Computed values

Crystal	Symmetry	experiment	Theory	Remark	Result
(O2)SnF5	C2	-	hybrid DFT (HSE06)	-	high-frequency dielectric constant ε_∞ 2.57; index of refraction 1.60; birefringence Δn 0.312; R (below E_g) 0.054; electronic polarizability volume 8.87 Å³ per formula unit
Li3BP2O8	No. 2	-	hybrid DFT (HSE06)	-	high-frequency dielectric constant ε_∞ 2.44; index of refraction 1.56; birefringence Δn 0.041; R (below E_g) 0.048; electronic polarizability volume 10.8 Å³ per formula unit
InCl	Cmcm	-	r2SCAN and r2SCAN+rVV10	-	high-frequency dielectric constant ε_∞ 6.38; index of refraction 2.53; birefringence Δn 0.346; R (below E_g) 0.187; electronic polarizability volume 8.62 Å³ per formula unit; highest LO frequency of the IR-active modes 205 cm-1
calcium manganese chromium oxide (Ca2MnCrO6)	No. 2	-	hybrid DFT (HSE06)	-	high-frequency dielectric constant ε_∞ 6.83; index of refraction 2.61; birefringence Δn 0.074; R (below E_g) 0.199; electronic polarizability volume 16.4 Å³ per formula unit
CrPTe	No. 198	-	r2SCAN and PBEsol+U	-	high-frequency dielectric constant ε_∞ 20.2; ε_ion 0.62; index of refraction 4.49; birefringence Δn 0.000; R (below E_g) 0.404; electronic polarizability volume 12.6 Å³ per formula unit
La3PtO7	Cmcm	-	hybrid DFT (HSE06)	-	high-frequency dielectric constant ε_∞ 6.01; index of refraction 2.45; birefringence Δn 0.181; R (below E_g) 0.177; electronic polarizability volume 23.9 Å³ per formula unit
BaSeF	No. 12	-	hybrid DFT (HSE06)	-	high-frequency dielectric constant ε_∞ 3.84; index of refraction 1.96; birefringence Δn 0.148; R (below E_g) 0.105; electronic polarizability volume 8.39 Å³ per formula unit
NiTe6O13	No. 148	-	r2SCAN+U and HSE06	-	high-frequency dielectric constant ε_∞ 4.71; ε_ion 18.0; index of refraction 2.17; birefringence Δn 0.116; R (below E_g) 0.136; electronic polarizability volume 37.6 Å³ per formula unit
Sr4FeSbO8	No. 65	-	r2SCAN+U and HSE06	has imaginary modes	high-frequency dielectric constant ε_∞ 3.78; ε_ion 17.5; index of refraction 1.94; birefringence Δn 0.031; R (below E_g) 0.103; electronic polarizability volume 22.7 Å³ per formula unit
Sr3BiP	Pnma	-	hybrid DFT (HSE06)	-	high-frequency dielectric constant ε_∞ 7.78; index of refraction 2.79; birefringence Δn 0.071; R (below E_g) 0.223; electronic polarizability volume 30.5 Å³ per formula unit
cesium nickel fluoride (Cs3NiF7)	No. 127	-	hybrid DFT (HSE06)	-	high-frequency dielectric constant ε_∞ 2.46; index of refraction 1.57; birefringence Δn 0.019; R (below E_g) 0.049; electronic polarizability volume 16.6 Å³ per formula unit
silver nickel fluoride (AgNi2F6)	No. 136	-	hybrid DFT (HSE06)	-	high-frequency dielectric constant ε_∞ 2.94; index of refraction 1.71; birefringence Δn 0.007; R (below E_g) 0.069; electronic polarizability volume 10.3 Å³ per formula unit
strontium tungsten molybdenum oxide (Sr2WMoO6)	No. 14	-	hybrid DFT (HSE06)	-	high-frequency dielectric constant ε_∞ 6.46; index of refraction 2.54; birefringence Δn 0.161; R (below E_g) 0.190; electronic polarizability volume 20.0 Å³ per formula unit
C3H5NO2SZn	No. 19	-	r2SCAN and r2SCAN+rVV10	-	high-frequency dielectric constant ε_∞ 3.19; ε_ion 2.31; index of refraction 1.79; birefringence Δn 0.044; R (below E_g) 0.080; electronic polarizability volume 12.2 Å³ per formula unit
copper titanium telluride (Cu4TiTe4)	No. 121	-	DFT (r2SCAN)	-	high-frequency dielectric constant ε_∞ 11.9; ε_ion 0.81; index of refraction 3.44; birefringence Δn 0.055; R (below E_g) 0.302; electronic polarizability volume 40.0 Å³ per formula unit
manganese scandium aluminum sulfide (MnScAlS4)	No. 74	-	r2SCAN and PBEsol+U	-	high-frequency dielectric constant ε_∞ 7.26; ε_ion 7.66; index of refraction 2.69; birefringence Δn 0.087; R (below E_g) 0.210; electronic polarizability volume 22.5 Å³ per formula unit
CaAg2F6	P-1	-	hybrid DFT (HSE06)	-	high-frequency dielectric constant ε_∞ 2.89; index of refraction 1.70; birefringence Δn 0.352; R (below E_g) 0.067; electronic polarizability volume 11.2 Å³ per formula unit
CuAl3Se5	P1	-	DFT (r2SCAN)	-	high-frequency dielectric constant ε_∞ 6.11; ε_ion 2.29; index of refraction 2.47; birefringence Δn 0.028; R (below E_g) 0.180; electronic polarizability volume 31.7 Å³ per formula unit
C8H11NO7	No. 2	-	hybrid DFT (HSE06)	-	high-frequency dielectric constant ε_∞ 2.74; index of refraction 1.66; birefringence Δn 0.350; R (below E_g) 0.061; electronic polarizability volume 19.4 Å³ per formula unit
calcium silver zinc fluoride (CaAgZnF6)	No. 102	-	r2SCAN and HSE06	has imaginary modes	high-frequency dielectric constant ε_∞ 2.52; index of refraction 1.59; birefringence Δn 0.042; R (below E_g) 0.052; electronic polarizability volume 10.0 Å³ per formula unit; highest LO frequency of the IR-active modes 517 cm-1
Mo2TeS3	P3m1	-	hybrid DFT (HSE06)	-	high-frequency dielectric constant ε_∞ 12.9; index of refraction 3.59; birefringence Δn 1.527; R (below E_g) 0.319; electronic polarizability volume 22.5 Å³ per formula unit
La(CN2)Cl	No. 11	-	hybrid DFT (HSE06)	-	high-frequency dielectric constant ε_∞ 4.20; index of refraction 2.05; birefringence Δn 0.390; R (below E_g) 0.119; electronic polarizability volume 9.91 Å³ per formula unit
silver bismuth chromium oxide (AgBiCr2O8)	No. 82	-	DFT (r2SCAN)	has imaginary modes	high-frequency dielectric constant ε_∞ 6.81; index of refraction 2.61; birefringence Δn 0.180; R (below E_g) 0.199; electronic polarizability volume 23.5 Å³ per formula unit; highest LO frequency of the IR-active modes 935 cm-1
Sr3BN3	No. 123	-	DFT (r2SCAN)	-	high-frequency dielectric constant ε_∞ 5.11; ε_ion 14.3; index of refraction 2.26; birefringence Δn 0.495; R (below E_g) 0.149; electronic polarizability volume 17.0 Å³ per formula unit
Ho3TaO7	C2221	-	DFT (r2SCAN)	-	high-frequency dielectric constant ε_∞ 4.21; ε_ion 17.6; index of refraction 2.05; birefringence Δn 0.045; R (below E_g) 0.119; electronic polarizability volume 17.8 Å³ per formula unit
alpha-lithium orthoborate	-	-	DFT (r2SCAN)	-	high-frequency dielectric constant ε_∞ 2.54; ε_ion 4.11; index of refraction 1.59; birefringence Δn 0.068; R (below E_g) 0.052; electronic polarizability volume 4.86 Å³ per formula unit
Cd2SeS	No. 122	Cd2SeS (alloy, P63mc): refractive index = 2.35 (film, transmission)	hybrid DFT (HSE06)	-	high-frequency dielectric constant ε_∞ 5.62; index of refraction 2.37; birefringence Δn 0.003; R (below E_g) 0.165; electronic polarizability volume 15.4 Å³ per formula unit
AsPO4	No. 62	-	r2SCAN and r2SCAN+rVV10	-	high-frequency dielectric constant ε_∞ 3.24; ε_ion 5.23; index of refraction 1.80; birefringence Δn 0.113; R (below E_g) 0.081; electronic polarizability volume 7.58 Å³ per formula unit
copper magnesium cobalt oxide (CuMgCoO4)	No. 74	-	hybrid DFT (HSE06)	-	high-frequency dielectric constant ε_∞ 6.12; index of refraction 2.47; birefringence Δn 0.229; R (below E_g) 0.180; electronic polarizability volume 10.3 Å³ per formula unit
Cs2SiS3	No. 12	-	r2SCAN and r2SCAN+rVV10	-	high-frequency dielectric constant ε_∞ 3.37; ε_ion 3.31; index of refraction 1.84; birefringence Δn 0.127; R (below E_g) 0.087; electronic polarizability volume 20.5 Å³ per formula unit
manganese chromium oxide (Mn3CrO6)	No. 148	-	r2SCAN+U and HSE06	-	high-frequency dielectric constant ε_∞ 6.08; ε_ion 14.2; index of refraction 2.47; birefringence Δn 0.054; R (below E_g) 0.179; electronic polarizability volume 15.4 Å³ per formula unit
silver(I) arsenate	No. 161	-	hybrid DFT (HSE06)	-	high-frequency dielectric constant ε_∞ 4.04; index of refraction 2.01; birefringence Δn 0.001; R (below E_g) 0.113; electronic polarizability volume 13.9 Å³ per formula unit